First-principles data

Calculations on Ba3Br2Cd2O4 (I4/mmm, #139) with DFT-HSE06 yield a computed least direct gap of 2.48 eV, a density of 6.01 g/cm³ and an energy above competing phases of 64 meV/atom.
With r2SCAN+rVV10, we obtain for KOH·2H2O (Pmc21, #26) a computed least direct gap of 5.39 eV.
With r2SCAN+D3, we obtain for AsCl5 (R3m) a computed least direct gap of 1.88 eV.
Calculations on NaSbSe2 (Fdd2, #43) with DFT-HSE06 yield a computed least direct gap of 1.50 eV. Measurements on NaSbSe2 (Fm-3m) find a band gap of 1.3 eV (298 K, approximate).
With DFT-r2SCAN, we obtain for CdI2-type vanadium(II) iodide a computed least direct gap of 2.22 eV.
With r2SCAN+U, we obtain for MgNiO3 (P6322, #182) a computed least direct gap of 1.99 eV.
Calculations on ordered In0.2Al0.8P (I-4, #82) with DFT-HSE06 yield a computed least direct gap of 2.78 eV.
Calculations on AlEu2O6Ta (R-3, #148) with DFT-PBE yield a computed least direct gap of 0.22 eV.
With DFT-HSE06, we obtain for Cs2O12Pt3Te2 (C2/m, #12) a computed least direct gap of 2.75 eV.
Calculations on Cs2CuO2 (Ibam) with DFT-r2SCAN yield a computed least direct gap of 0.96 eV.
Calculations on O7S2Sn (Cc, #9) with DFT-PBE yield a computed least direct gap of 4.59 eV.
Calculations on marcasite iron ditelluride (Pnnm, #58) with DFT-HSE06 yield a computed least direct gap of 1.47 eV.
With DFT-HSE06, we obtain for Br5InSn2 (I4/mcm, #140) a computed least direct gap of 2.89 eV.
Calculations on Pb3PdO4 (P4mm) with HSE06+D3 yield a computed least direct gap of 1.92 eV, a density of 9.17 g/cm³ and an energy above competing phases of 79 meV/atom.
Calculations on BeLiP (F-43m, #216) with DFT-HSE06 yield a computed least direct gap of 3.57 eV.
With DFT-HSE06, we obtain for FLuS (R-3m, #166) a computed least direct gap of 4.46 eV.
Calculations on CI2La2 (P-3m1, #164) with DFT-PBE yield a computed least direct gap of 0.36 eV.
Calculations on rock-salt strontium polonide with HSEsol yield a computed least direct gap of 2.37 eV, a density of 6.34 g/cm³ and an energy above competing phases of -370 meV/atom. In the lab, SrPo (Fm-3m) shows a density of 6.3 g/cm³ (halite type).
With DFT-r2SCAN, we obtain for cesium tetrafluoroarsenite (P21, #4) a computed least direct gap of 4.81 eV.
With DFT-HSE06, we obtain for stephanite (Ag5S4Sb) a computed least direct gap of 1.57 eV. As measured, it has a band gap of 1.62 eV (stephanite, powder, diffuse reflectance spectroscopy).
Calculations on KNaS (Pnma, #62) with DFT-r2SCAN yield a computed least direct gap of 3.22 eV.
With DFT-r2SCAN, we obtain for AsCeRh (F-43m, #216) a computed least direct gap of 0.41 eV.
Calculations on Rh2O3(II)-type aluminium oxide with DFT-HSE06 yield a computed least direct gap of 7.50 eV. In the lab, Al2O3 (α, R-3c) shows a band gap of 8.8 eV (300 K).
Calculations on scheelite-type strontium chromate(VI) with DFT-PBE yield a computed least direct gap of 2.45 eV.
Calculations on Fe2H6N2S3 (Cm, #8) with DFT-r2SCAN yield a computed least direct gap of 1.46 eV.
Calculations on Fe5NiO8 (Cm, #8) with r2SCAN+U yield a computed least direct gap of 1.60 eV.
Calculations on CaEu2H6 (P-62m, #189) with r2SCAN+rVV10 yield a computed least direct gap of 0.46 eV.
Calculations on chalcopyrite ZnSiAs2 (I-42d) with DFT-r2SCAN yield a computed least direct gap of 1.43 eV. In the lab, it shows a smallest direct gap of 2.13 eV (chalcopyrite, 300 K, A transition, pseudodirect material).
Calculations on PbBiO2F (Pmn21) with DFT-HSE06 yield a computed least direct gap of 3.16 eV.
With DFT-HSE06, we obtain for zirconium oxydifluoride (P4/mmm, #123) a computed least direct gap of 4.97 eV.
With r2SCAN0, we obtain for dipotassium pentafluoroaluminate (P4/mmm, #123) a computed least direct gap of 10.07 eV, a density of 2.62 g/cm³ and an energy above competing phases of 8 meV/atom. As measured, K2AlF5 (K2AlF5-3, orthorhombic Pbcn) has a density of 2.97 g/cm³ (single crystal, 293 K, X-ray density, single-crystal X-ray diffraction).
Calculations on GeSiP2 (R3m) with DFT-HSE06 yield a computed least direct gap of 2.66 eV.